orthorhombic Si₂CSn (Pmm2, no. 25), under 5 GPa
functional: DFT (PBEsol)
cell volume per atom: 16.5 Å^3/atom

rhombohedral CdPbSe₂ (R3̄m, no. 166)
functional: DFT (r2SCAN)
cell volume per atom: 26.1 Å^3/atom

tetragonal ordered ZnGe₀.₂₅Si₀.₇₅As₂ (P4̄, no. 81)
functional: DFT (PBE)
cell volume per atom: 22.8 Å^3/atom

chalcopyrite CuGaSe2 (I-42d), at 4 GPa
functional: SevenNet-0 (machine-learned potential)
cell volume per atom: 21.3 Å^3/atom
lab value: CuGaSe2 (I-42d) at ambient pressure: volume = 21.76 Å³/atom (293 K, diffraction)

hexagonal carbon dioxide (P6₂22, no. 180), under 6 GPa
functional: MACE-MPA-0+D3(BJ) (machine-learned potential)
cell volume per atom: 8.3 Å^3/atom
lab value: CO2 (Pa-3) at ambient pressure: volume = 14.82 Å³/atom (150 K, diffraction)

tetragonal Ta₃SbO₁₀ (P4mm, no. 99)
functional: DFT (PBE)
cell volume per atom: 19.1 Å^3/atom

tetragonal Al₃AgLa (I4mm, no. 107)
functional: PET-MAD-S 1.6 (machine-learned potential)
cell volume per atom: 20.9 Å^3/atom

CsCl-type RuZr
functional: MACE-MPA-0 (machine-learned potential)
cell volume per atom: 17.6 Å^3/atom
lab value: volume = 17.21 Å³/atom (diffraction)

rhombohedral AlY₂ScO₆ (R3, no. 146)
functional: DFT (PBEsol)
cell volume per atom: 12.0 Å^3/atom

Y2CoZn4Pb4 (Pmm2), +1% biaxial strain in the (010) plane
functional: DFT (PBE)
cell volume per atom: 22.7 Å^3/atom

TaTi2C2Si (P-6m2), +1.6% uniaxial strain along [11-20]
functional: DFT (r2SCAN)
cell volume per atom: 12.4 Å^3/atom

orthorhombic CrBaB₃O₇ (Cmme, no. 67)
functional: PBE+U
cell volume per atom: 9.8 Å^3/atom

triclinic ordered AgGaSe₀.₅S₁.₅ (P1, no. 1), +1.2% (001) biaxial strain
functional: SevenNet-l3i5 (machine-learned potential)
remark: doubtful
cell volume per atom: 23.6 Å^3/atom

orthorhombic ordered Sn₀.₂₅Ge₀.₂₅Si₀.₅O₂ (Pmmm, no. 47)
functional: MACE-MPA-0 (machine-learned potential)
cell volume per atom: 9.6 Å^3/atom

MgSiO3 (C2/m), +1% biaxial strain in the (001) plane
functional: DFT (PBEsol)
cell volume per atom: 9.3 Å^3/atom
lab value: unstrained MgSiO3 (Pbca): volume = 10.39 Å³/atom (diffraction)

cubic In₅AuS₈ (F4̄3m, no. 216)
functional: DFT (PBEsol)
cell volume per atom: 22.5 Å^3/atom

monoclinic MoW₂Ge₂Si₄ (Cm, no. 8)
functional: DFT (PBEsol)
cell volume per atom: 13.8 Å^3/atom

rock-salt gallium(III) arsenide (Fm3̄m, no. 225)
functional: GFN1-xTB (tight binding)
cell volume per atom: 19.7 Å^3/atom
lab value: GaAs (F-43m): volume = 22.59 Å³/atom (diffraction)

B1 muriate of potash
functional: DFT (PBE)
cell volume per atom: 32.5 Å^3/atom
lab value: volume = 31.15 Å³/atom (diffraction)

BaTiO3 (Amm2), +1% uniaxial strain along [010]
functional: SevenNet-0 (machine-learned potential)
cell volume per atom: 13.7 Å^3/atom
lab value: unstrained BaTiO3 (Amm2): volume = 12.85 Å³/atom (diffraction)

tetragonal ordered Sr₀.₅Ca₁.₅HgSn (P4̄m2, no. 115)
functional: PET-MAD-S 1.6 (machine-learned potential)
cell volume per atom: 29.0 Å^3/atom

C14 Zn₂Ti (P6₃/mmc, no. 194)
functional: BLYP
cell volume per atom: 15.3 Å^3/atom
lab value: volume = 15.19 Å³/atom (diffraction)

tetragonal CuPtTi₂ (P4mm, no. 99)
functional: DFT (PBEsol)
cell volume per atom: 14.6 Å^3/atom

B2 CdCa
functional: PW91
cell volume per atom: 28.2 Å^3/atom

α-titanium (P6₃/mmc, no. 194), +0.8% (0001) biaxial strain
functional: PET-MAD-S 1.6 (machine-learned potential)
cell volume per atom: 17.6 Å^3/atom
lab value: unstrained Ti (P63/mmc): volume = 17.66 Å³/atom (diffraction)

rhombohedral MoTiCSi (R3m, no. 160)
functional: DFT (PBEsol)
cell volume per atom: 12.8 Å^3/atom

orthorhombic Mo₃W₄ (Fmm2, no. 42)
functional: PET-MAD-S 1.6 (machine-learned potential)
cell volume per atom: 15.9 Å^3/atom

SnSi3C4 (P-43m)
functional: DFT (PBEsol)
cell volume per atom: 11.6 Å^3/atom

TiTaSiGe (Pmmm), +2% uniaxial strain along [100]
functional: PET-OMAD-S (machine-learned potential)
cell volume per atom: 15.5 Å^3/atom

InAlP2 (R3m), at 8 GPa
functional: DFT (PBEsol)
cell volume per atom: 20.9 Å^3/atom

tetragonal MnSc₂S₄Cl₂ (I4/mmm, no. 139)
functional: PET-OMat-S (machine-learned potential)
cell volume per atom: 28.5 Å^3/atom

monoclinic GaAlIn₂Sc₂N₆ (Pm, no. 6)
functional: PET-MAD-S 1.6 (machine-learned potential)
cell volume per atom: 10.9 Å^3/atom